Computed values

compound & space group & theory & volume per atom [Å3/atom] & experiment \\
\hline
Na$_2$ClF & P4/nmm, #129 & r2SCAN meta-GGA & 18.1 & - \\
Y2Mn2Co15 & R-3m & r2SCAN meta-GGA & 12.9 & - \\
PtNi$_2$S$_6$ & C2/m, #12 & r2SCAN+rVV10 & 18.0 & - \\
PbMn$_3$P$_3$O$_{12}$ & Imma, #74 & r2SCAN+U & 12.6 & volume 12.49 Å³/atom (296 K, diffraction) \\
Mn$_2$VTa & P4/mmm, #123 & r2SCAN meta-GGA & 12.9 & - \\
Mn$_2$Y$_5$Te$_2$ & Cmcm, #63 & r2SCAN+rVV10 & 26.3 & - \\
GaIrNiHf & I$\bar{4}$m2, #119 & r2SCAN meta-GGA & 14.8 & - \\
C$_{30}$H$_{22}$Cl$_4$CuN$_8$O$_4$ & P$\bar{1}$, #2 & r2SCAN+rVV10 & 10.4 & - \\